First-principles data

Compound & Space group & Functional & Remark & ω_max(Γ) [cm^-1] & measured \\
\hline
lead titanium oxide Pb2Ti3O8 & P2_1/m & r²SCANh & without LO-TO splitting & 938 & - \\
brookite (TiO2) & - & r²SCANh & without LO-TO splitting & 879 & TiO2 (rutile, P42/mnm): highest zone-centre phonon 826 cm⁻¹ (Raman) \\
monoclinic TaLaO4 & P2_1/c & r2SCAN & without LO-TO splitting & 866 & highest zone-centre phonon 832 cm⁻¹ (polycrystal, 97.5% dense, infrared reflectivity fit) \\
BGO (Bi4Ge3O12) & - & r²SCANh & without LO-TO splitting & 833 & highest zone-centre phonon 816 cm⁻¹ (cubic eulytite, single crystal, 300 K, polarized Raman) \\
K2HgSnTe4 & I-42m & HSEsol & without LO-TO splitting & 198 & - \\
AlZnPS & R3m & HSEsol & without LO-TO splitting & 467 & - \\
chalcopyrite MgGeAs2 & - & r²SCANh & without LO-TO splitting & 297 & - \\
chalcopyrite MgGeP2 & - & r²SCANh & without LO-TO splitting & 395 & - \\
perovskite InGdO3 & - & r2SCAN & without LO-TO splitting & 618 & InGdO3 (P63cm): highest zone-centre phonon 607 cm⁻¹ (powder, Raman scattering) \\
copper molybdenum oxide Cu4Mo5O17 & P-1 & r²SCAN+U & without LO-TO splitting & 930 & - \\
calcium molybdenum oxide CaMo2O4 & Fd-3m & r²SCAN+U & without LO-TO splitting & 582 & - \\
barium strontium zirconium oxide BaSr3Zr4O12 & I4mm & r²SCANh & without LO-TO splitting & 796 & - \\
ZnTlAsO4 & P2_1 & r2SCAN & without LO-TO splitting & 867 & - \\
barium strontium titanium oxide BaSr3Ti4O12 & I4mm & r²SCANh & without LO-TO splitting & 808 & - \\
potassium sodium gallium arsenide K2NaGaAs2 & Ibam & r²SCANh & without LO-TO splitting & 230 & - \\
lanthanum scandium sulfide LaScS3 & Pnma & r2SCAN & without LO-TO splitting & 357 & - \\
Hg2AgBS4 & Pmn2_1 & r²SCANh & without LO-TO splitting & 639 & - \\
titanium tin oxide TiSnO4 & Cmmm & HSE06 & without LO-TO splitting & 800 & - \\
silver scandium sulfide AgScS2 & R3m & r²SCANh & without LO-TO splitting & 371 & - \\
tetragonal WSrO4 & - & HSE06 & without LO-TO splitting & 955 & highest zone-centre phonon 921 cm⁻¹ (room-temperature Raman scattering) \\
Li3Ca2SbO6 & C2/m & r²SCAN0 & without LO-TO splitting & 654 & - \\
scandium vanadium oxide Sc3VO6 & Ia-3 & r²SCAN+U & without LO-TO splitting & 667 & - \\
bismuth oxide Bi4O7 & P-1 & r²SCANh & without LO-TO splitting & 678 & - \\
titanium vanadium oxide Ti2V4O9 & P-3c1 & r²SCAN+U & without LO-TO splitting & 667 & - \\
Ag2GeO3 & P2_12_12_1 & r2SCAN & without LO-TO splitting & 797 & - \\
calcium lutetium oxide CaLu2O4 & Cmcm & PBE0 & without LO-TO splitting & 624 & - \\
iron vanadium oxide FeV2O6 & C2/c & r²SCAN+U & without LO-TO splitting & 951 & - \\
β-TaON & - & r²SCANh & without LO-TO splitting & 860 & highest zone-centre phonon 835 cm⁻¹ (powder, Raman at ambient conditions) \\
SnMg2GeP4 & I-4 & r2SCAN & without LO-TO splitting & 381 & - \\
sodium tin fluoride Na2SnF6 & P4_2/mnm & r²SCAN0 & without LO-TO splitting & 624 & - \\
Ag4Mn3O8 & R32 & r²SCAN+U & without LO-TO splitting & 629 & - \\
ScSbS3 & Pnma & r²SCAN+rVV10 & without LO-TO splitting & 368 & - \\